crystal	space group	system	functional	remark	result	measured
ZnSiN2	P3m1	neutral Zn interstitial, 36-atom cell	PBE	-	calculated largest spacing between adjacent energy levels near the Fermi level 0.725 eV; calculated energy of the lowest unoccupied state relative to the highest occupied state 0.725 eV	-
Mg5SSe3Te	Imm2	(100) surface, 4.3 Å film	PBE	-	nearest-neighbor distance averaged over all atoms 2.492 angstrom; geometric slab thickness excluding atomic radii 3.726 angstrom; shortest interatomic distance 2.378 angstrom	-
SrHg2Si2	No. 44	Al-for-Si substitution (5-fold site), doped with 25% aluminum, biaxially strained by -1.2% in the ordered crystal's own (001) plane	PBE	-	a-axis lattice constant 4.013 angstrom; lattice parameter b 5.168 angstrom; lattice parameter c 11.50 angstrom; ⟨d⟩ from the doped site to its 5 NNs 2.634 angstrom; change in average atomic volume 1.363 %	-
chalcopyrite AgAlSe2	I-42d	-	PBE	-	a-axis lattice constant 6.031 angstrom; lattice parameter c 11.12 angstrom	a = 5.968 Å
(10-10) K2Sb2HfS6 surface	No. 147	slab thickness = 11.7 Å	PBEsol	-	electron affinity 2.62 eV	-
Si2GeSn	P3m1	(11-20) surface, 8.1 Å film, hydrogen-capped	PBE	-	electron affinity 3.07 eV	-
BaSrCa2Ti4O12	I4/mmm	-	r2SCANh	-	calculated energy band gap 3.01 eV	-
ordered Ge1.5Si1.5N4	No. 174	neutral N vacancy defect (next to 2 Ge and 1 Si), 28-atom cell, μi = μi(pure element)	PBE	doubtful: it includes the strain energy of another functional's geometry	defect formation enthalpy ΔHf 3.13 eV	-
TaAsBr	-	Ge substituting for As in a sheet, 25% Ge	r2SCAN	-	average DOS within approximately ±0.4 eV of the Fermi level 0.499 states/eV per atom	-
antifluorite sodium sulphide	No. 225	neutral S vacancy defect, S-rich case, periodic cell with 48 atoms	PBE+D3(BJ)	doubtful: it includes the strain energy of another functional's geometry	defect formation enthalpy ΔHf 4.42 eV	-
(100) NaGa4 surface	No. 139	slab thickness = 6.3 Å	r2SCAN	-	nearest-neighbor distance averaged over all atoms 2.685 angstrom; geometric slab thickness excluding atomic radii 4.529 angstrom; shortest interatomic distance 2.487 angstrom	-
Pt6ZnAl	P4/mmm	-	PET-OMat-S (machine-learned potential)	-	V/N 15.1 A^3/atom	-
α-titanium trichloride	-	freestanding sheet, N = 3 layers	PBE+D3(BJ)	-	work function 5.21 eV	-
Ba2ZrTiO6	No. 225	neutral Ba vacancy defect, 30-atom cell, μi = μi(pure element)	PBE	-	defect formation enthalpy ΔHf 8.43 eV	-
W3Te2S4	-	freestanding sheet	PBE	-	ionization potential 5.00 eV	-
ordered AlP0.6As0.4	No. 160	-	PET-OMat-S+D3(BJ) (machine-learned potential)	-	ΔEf -0.50 eV atom⁻¹	-
Zn2GeSiN4	No. 7	neutral Si vacancy defect, 32-atom host supercell	mBJ	-	total magnetization of the cell 4 Bohr magnetons; largest on-site spin moment 0.599 Bohr magnetons	-
CdZnSn2O6	R3	-	PBE	-	a-axis lattice constant 5.478 angstrom; lattice parameter c 14.70 angstrom; density ρ 6.666 g cm⁻³; nearest-neighbor distance averaged over all atoms 2.088 angstrom; Zn–neighbour distance averaged over the 3 closest atoms 2.075 angstrom	-
(001) thorium dodecaboride surface	No. 225	slab thickness = 11.3 Å	PBEsol	-	calculated energy band gap 0.00 eV	-
ordered Mg0.5Zn0.5O	No. 115	-	LDA	-	V/N 11.5 A^3/atom	-
In4Te2SeS	No. 6	-	PET-MAD-S 1.6+D3(BJ) (machine-learned potential)	without LO-TO splitting	highest Γ-point phonon frequency 259 cm^-1	-
SrCaOsH6	No. 216	-	PW91	-	V/N 11.5 A^3/atom	-
(101) CaCo2As2 surface	No. 139	slab thickness = 3.7 Å	PBEsol	-	work function 4.55 eV	-
Sc3GaB5Al3N12	No. 157	-	r2SCAN	-	V/N 9.5 A^3/atom	-